compound	space group	case	measured	theory	remark	result
rhombohedral graphite (C)	R-3m, no. 166	+1% biaxial strain in the (0001) plane	unstrained C (R-3m): volume = 8.74 Å³/atom (diffraction)	rev-vdW-DF2	-	average volume per atom 8.9 A^3/atom
Ta2TiCN2	Cm, no. 8	-	-	PW91	doubtful: it includes the strain energy of another functional's geometry	E_form -0.93 eV per atom
SiP2O7	P63/m, no. 176	-	-	MACE-MPA-0 (machine-learned potential)	-	E_form -2.48 eV per atom
rhombohedral CsGeBr3	R3m	-	a = 7.899, c = 9.998 Å (powder X-ray diffraction)	DFT (PBE)	-	unit-cell edge length a 8.045 Å; cell parameter along the c axis 10.39 Å; volumetric mass density 3.810 g cm⁻³; average distance from each atom to its closest neighbor 2.858 Å; minimum distance from Ge to its nearest neighbors 2.565 Å; largest Ge–ligand distance in the first coordination shell 2.565 Å
RuSbAs	Pmn21	-	-	PET-OMat-S (machine-learned potential)	-	E_form -0.26 eV per atom
Cu	Fm-3m, no. 225	-	C44 = 75.4 GPa (at room temperature, by averaging published measurements, on single crystals), Poisson's ratio = 0.35 (fcc), longitudinal speed of sound = 5 km/s (298 K), transverse speed of sound = 2.27 km/s (298 K), Debye temperature = 310 K (fcc, approximate, temperature dependent)	DFT (PBE)	-	elastic stiffness coefficient c44 90.44 GPa; Hill-averaged Poisson ratio 0.328; longitudinal wave speed cL in a polycrystal 5.095 km s⁻¹; transverse elastic wave velocity in the polycrystal 2.579 km s⁻¹; Debye temperature from elastic constants 377.2 K
CuPt-ordered InGaSb2	R3m, no. 160	-2.25% biaxial strain in the (0001) plane, other dimensions held	-	DFT (PBE)	-	wavenumber of the lowest-lying optical phonon at the Brillouin zone centre (negative if imaginary) 32.29 cm-1
IrCu3	Cmmm, no. 65	-	-	PET-OMat-S (machine-learned potential)	-	E_form 0.12 eV per atom
Sc5InAlN7	Cm, no. 8	-2.4% biaxial strain in the (001) plane	-	r2SCAN meta-GGA	doubtful	elastic strain energy 20.79 meV/atom
willemite-II Si3N4	-	-	Si3N4 (P63/m): highest zone-centre phonon = 1047 cm⁻¹ (Raman)	PET-OMAD-S (machine-learned potential)	without LO-TO splitting	highest Γ-point phonon frequency 911 cm-1
pyrochlore Gd2Sn2O7	-	-3% biaxial strain in the (001) plane	-	DFT (PBE)	-	net spin moment 1.27 μB per atom
CsCdF2I	Pmmm, no. 47	-	-	PET-MAD-S 1.6 (machine-learned potential)	-	bulk modulus 36 GPa
2H-CuInO2	P63/mmc	-	-	DFT (PBEsol)	-	wavenumber of the lowest-lying optical phonon at the Brillouin zone centre (negative if imaginary) 36.90 cm-1
Pt4As7Sb	R3	-	-	r2SCAN meta-GGA	doubtful: it includes the strain energy of another functional's geometry	E_form -0.57 eV per atom
Si5Ge3Sn2	R3m, no. 160	+0.75% biaxial strain in the (0001) plane	-	MACE-MPA-0 (machine-learned potential)	-	elastic strain energy 1.104 meV/atom; half-trace of the in-plane stress tensor (compression negative) 0.979 GPa
Al8Te4Se3S	P3m1, no. 156	-3.6% biaxial strain in the (0001) plane	-	r2SCAN meta-GGA	-	theoretical band-gap energy 0.86 eV